Computed values

PtPdNi3 (#44) / PBEsol / a: 2.636 Å / unit-cell parameter b: 3.556 Å / cell length c: 13.17 Å / mass density: 12.85 g/cm³ / nearest-neighbor distance averaged over all atoms: 2.464 Å
Mg2ZrTiO6 (#146), (11-20) biaxial strain, ε = -1.2% / r2SCAN / a: 5.140 Å / cell length c: 27.66 Å / mass density: 4.421 g/cm³ / nearest-neighbor distance averaged over all atoms: 1.960 Å / shortest O–neighbor distance in the first coordination shell: 1.868 Å / maximum distance from O to its first-shell neighbors: 2.220 Å
In2Te (#42) / r2SCAN / a: 4.528 Å / unit-cell parameter b: 12.17 Å / cell length c: 7.147 Å / mass density: 6.025 g/cm³ / nearest-neighbor distance averaged over all atoms: 3.090 Å; vs experimental value: In2Te (phase not stated): density = 6.47 g/cm³
Y2NiZn (P21/m), -0.8% uniaxial strain along [001] / r2SCAN / a: 5.831 Å / unit-cell parameter b: 4.406 Å / cell length c: 7.248 Å / mass density: 5.824 g/cm³ / nearest-neighbor distance averaged over all atoms: 2.756 Å / shortest Y–neighbor distance in the first coordination shell: 2.743 Å
Ho2Mn5C4 (Fmmm) / PBE / a: 4.903 Å / unit-cell parameter b: 9.636 Å / cell length c: 10.36 Å
Sr2Zn3Al5 (#115), (110) biaxial strain, ε = -1.5% / r2SCAN / a: 4.333 Å / cell length c: 10.99 Å / mass density: 4.076 g/cm³ / nearest-neighbor distance averaged over all atoms: 2.717 Å / shortest Al–neighbor distance in the first coordination shell: 2.533 Å / maximum distance from Al to its first-shell neighbors: 2.673 Å
GaS (#63) / rev-vdW-DF2 / a: 3.601 Å / unit-cell parameter b: 6.238 Å / cell length c: 15.53 Å / mass density: 3.876 g/cm³ / nearest-neighbor distance averaged over all atoms: 2.348 Å; vs experimental value: GaS (P63/mmc): density = 3.86 g/cm³ (298 K)
KBe2BO3F2 (#155) / r2SCAN / a: 4.430 Å / cell length c: 18.43 Å / mass density: 2.447 g/cm³ / nearest-neighbor distance averaged over all atoms: 1.591 Å; vs experimental value: a = 4.427, c = 18.744 Å, density = 2.41 g/cm³ (single crystal)
Y3PdZn2 (P4/mmm), +1.2% uniaxial strain along [001] / r2SCAN / a: 3.533 Å / cell length c: 10.70 Å / mass density: 6.263 g/cm³ / nearest-neighbor distance averaged over all atoms: 3.052 Å / shortest Zn–neighbor distance in the first coordination shell: 3.064 Å / maximum distance from Zn to its first-shell neighbors: 3.577 Å
Mg2AgAlTe4 (#121) / PBEsol / a: 6.358 Å / cell length c: 12.48 Å / mass density: 4.567 g/cm³ / nearest-neighbor distance averaged over all atoms: 2.683 Å
PtNi3 (I4/mmm), no spin / r2SCAN / a: 3.621 Å / cell length c: 7.148 Å / mass density: 13.15 g/cm³ / nearest-neighbor distance averaged over all atoms: 2.544 Å
Pu2C3-type Y2C3 / r2SCAN / a: 8.243 Å / mass density: 5.072 g/cm³ / nearest-neighbor distance averaged over all atoms: 1.803 Å / shortest C–neighbor distance in the first coordination shell: 1.332 Å / maximum distance from C to its first-shell neighbors: 1.332 Å; vs experimental value: a = 8.234 Å, density = 5.09 g/cm³ (Pu2C3 type, X-ray density; prepared at 70 kbar, 1300 C, X-ray diffraction)
CdGa2O4 (#160) / HSE06 / a: 6.072 Å / cell length c: 60.16 Å / mass density: 6.554 g/cm³ / nearest-neighbor distance averaged over all atoms: 1.987 Å; vs experimental value: CdGa2O4 (spinel, Fd-3m): density = 6.62 g/cm³ (X-ray density)
HfSnPt2S8 (C2/m) / r2SCAN / a: 12.34 Å / unit-cell parameter b: 7.029 Å / cell length c: 7.248 Å / mass density: 6.010 g/cm³ / nearest-neighbor distance averaged over all atoms: 2.431 Å
C16H11ClO (#1) / r2SCAN+D3(BJ) / a: 3.823 Å / unit-cell parameter b: 6.430 Å / cell length c: 12.09 Å / mass density: 1.472 g/cm³ / nearest-neighbor distance averaged over all atoms: 1.168 Å; vs experimental value: a = 3.865, b = 6.523, c = 12.17 Å (single crystal, 100 K, single-crystal X-ray diffraction, on the paper's own axes)
TaCo (#62) / r2SCAN / a: 5.614 Å / unit-cell parameter b: 3.992 Å / cell length c: 5.023 Å / mass density: 14.15 g/cm³ / nearest-neighbor distance averaged over all atoms: 2.512 Å / shortest Co–X distance (X any atom): 2.512 Å